Computed values

Within r²SCAN, K2NiF4-type calcium orthogermanate is found to have a mean electron mass of 0.46 m_e.
Within r²SCAN, Rb₃TbF₆ (space group R3) (remark: 4f moments left out) is found to have a net moment of 0.0 μB/atom.
Within HSE, La₄BiO₄(SO₄)(OH)S₂ (space group Pm) is found to have a theoretical band gap of 1.9 eV.
Within r²SCAN, K₂Bi₂Ta₂WO₁₂ (space group Aea2) is found to have a net moment of 0.0 μB/atom.
SrNiO2 (space group Cmcm) was studied in r²SCAN, where its electronic permittivity equals 4.97, its lowest optical vibration at Γ equals -34 cm⁻¹ and its highest vibration at Γ, with the longitudinal shift equals 622 cm⁻¹.
CaAgCl₃ (space group R3̄c) was studied in r²SCAN+rVV10, where its energy of formation equals -1.9 eV/atom.
Within r²SCAN, from the Fermi surface, Chevrel phase InMo₆S₈ is found to have a mean plasma frequency of 1.62 eV.
MgPdAl (space group P-62m) was studied in r²SCAN, from the optical spectrum, where its plasma energy of the free electrons equals 5.71 eV.
As measured, BN (P63/mmc) has a highest zone-centre phonon of 1370 cm⁻¹ (hexagonal, Lorentz oscillator parameters from literature infrared data). Within r²SCAN, boron nitride (space group P6₃/mmc) (remark: without LO-TO splitting) is found to have a top optical phonon of 1369 cm-1.
LiSnSb (space group F4̄3m) was studied in GGA-PBE, where its energy of formation equals -0.2 eV/atom.
Within r²SCAN+rVV10, MgMn₂As₂ (space group P3̄m1) is found to have a hole mass in the heaviest direction of 1.72 mₑ, a holes' distance to the next band at their edge of 0.19 eV, an electrons' least distance to the next band, among the states near their edge of 0.09 eV and a holes' least distance to the next band, among the states near their edge of 0.10 eV.
Within r²SCAN+rVV10, CaAc2Te7 (space group Cmmm) is found to have a net moment of 0.0 μB/atom.
ScPtGa (space group Pnma) was studied in r²SCAN, where its density equals 9.95 g/cm³, its energy above competing phases equals -69 meV/atom, its cohesive energy equals 5.33 eV/atom and its states at Fermi level equals 0.43 per eV per atom.
Within r²SCAN, TiTcAs₂ (space group Pmc2₁) is found to have an energy of formation of -0.7 eV/atom.
Within r²SCAN, K₂MgIn₆ (space group P3̄m1) is found to have a net moment of 0.0 μB/atom.
Within rev-vdW-DF2, Rb₂AuCl₆ (space group Cmmm) is found to have a net moment of 0.0 μB/atom.
LiPaP₂ (space group P2₁/c) was studied in r²SCAN+rVV10, where its theoretical band gap equals 0.5 eV.
Within r²SCAN, SmCuZnGe2 (space group P4/nmm) (remark: 4f moments left out) is found to have a net moment of 0.0 μB/atom.
Measurements on CaF2 (Fm-3m) find a bulk modulus of 83 GPa (fluorite). Within a learned potential, Reuss's bound at 300 K, on a structure that the potential relaxed and DFT didn't, calcium fluoride (space group Fm3̄m) is found to have a Reuss bulk modulus at 300 K by a learned potential of 83.4 GPa.
SrIr₂Si₂ (space group I4/mmm) (wavelength: 800, thickness: 10) was studied in GGA-PBE, where its chroma C* equals 6, its share of sunlight that a flat surface absorbs equals 50 %, its transmittance of daylight through a film 10 nm thick equals 34 %, its width of the hyperbolic range of photon energy equals 0.00 eV and its contrast of the reflectance between polarisations at 800 nm equals 9 points.
Within r²SCAN, static, by perturbation theory, LiLa₆Al₃Se₁₄ (space group P3) is found to have a powder-averaged static d of 4.26 pm/V and a largest static d for like polarisations of 6.65 pm/V.
Mg₂Rh (space group I4/mmm) was studied in r²SCAN+rVV10, where its density equals 5.03 g/cm³, its energy above competing phases equals -29 meV/atom, its cohesive energy equals 3.55 eV/atom and its states at Fermi level equals 0.30 per eV per atom.
Within PBEsol, harmonic, ZrZnIn₂ (space group P4/mmm) (element: Zr) is found to have a root-mean-square displacement of Zr along one axis at 298 K by PBEsol of 0.072 Å.
Within r²SCAN+rVV10 with independent particles and HSE06's gap, where absorption reaches 1 per μm, Ba₂ZnO₂Br₂ (space group C2/m) (gap: HSE06, wavelength: 589, thickness: 500) (remark: by direct transitions alone, 0.08 eV above the indirect gap) is found to have a photon energy at which absorption reaches 1 per μm of 5.39 eV.
Within r²SCAN, YAg₃(CN)₆ (space group R3̄m) is found to have a net moment of 0.0 μB/atom.
Hg₈Sb₃O₄F₁₅ (space group P1̄) was studied in r²SCAN with independent particles and HSE06's gap, at 589 nm, where its birefringence at 589 nm, if that lies below the direct gap equals 0.358 and its refractive index at 589 nm, if that lies below the direct gap equals 1.97.
Within HSE, LuHS (space group P6̄m2) is found to have a theoretical band gap of 2.3 eV.
Within r²SCAN+rVV10, cadmium hydroxybromide (space group P6₃mc) is found to have an energy of formation of -1.2 eV/atom.
Within r²SCAN, In₃Nb₂MoS₆ (space group P6̄2m) (wavelength: 633, thickness: 10) is found to have a least plasma energy over polarisations of 1.04 eV, a ratio of the second-greatest to the greatest of the three principal plasma energies of 1, a reflectance at 633 nm of 39 %, a plasmonic quality −ε1/ε2 at 633 nm of 0.00, a lightness L* of 69 and a redness a* of -1.
Cs₂AgLaCl₆ (space group Fm3̄m) was studied in HSE, where its theoretical band gap equals 5.2 eV.
CsP₄N₇ (space group Pnma) was studied in r²SCAN+rVV10, where its density equals 4.03 g/cm³, its energy above competing phases equals -26 meV/atom and its cohesive energy equals 4.74 eV/atom.
La₂GeI₂ (space group R3̄m) was studied in r²SCAN+D4, averaged at 300 K, where its mean hole mass equals 1.31 mₑ.